chalcopyrite AgInSe2: calculated and measured properties

Density. Calculations give 5.59 g/cm³ with HSE06, 5.82 g/cm³ with HSEsol, 5.791 g/cm³ with PBEsol, 5.65 g/cm³ with r²SCANh, 5.63 g/cm³ with r²SCAN, 5.87 g/cm³ with HSE06+D3, 5.72 g/cm³ with r²SCAN+rVV10 and 5.458 g/cm³ with PBE. Measurements give 5.81 g/cm³ (chalcopyrite, X-ray), 5.8 g/cm³ (chalcopyrite) and 5.82 g/cm³ (chalcopyrite, 298 K).

Transverse speed of sound. Calculations give 1.543 km/s with SOGGA, 1.459 km/s with r²SCAN+rVV10, 1.6 km/s with PBE, 1.555 km/s with r²SCAN, 1.531 km/s with LDA, 1.572 km/s with PBEsol, 1.492 km/s with r²SCAN+D3(BJ) and 1.536 km/s with PET-OMAD-S (machine-learned potential). In the lab it is 1.51 km/s (by ultrasonic resonance interference, on a polycrystal) and 1.515 km/s (tetragonal chalcopyrite, ceramic, ultrasonic resonance interference).

Cohesive energy. Calculations give 3.3 eV/atom with r²SCAN+rVV10, 2.94 eV/atom with PBE, 3.12 eV/atom with r²SCAN and 2.99 eV/atom with the RPA on formation and cohesion (on r²SCAN's orbitals). In the lab it is 3.122 eV per atom (heat of atomization).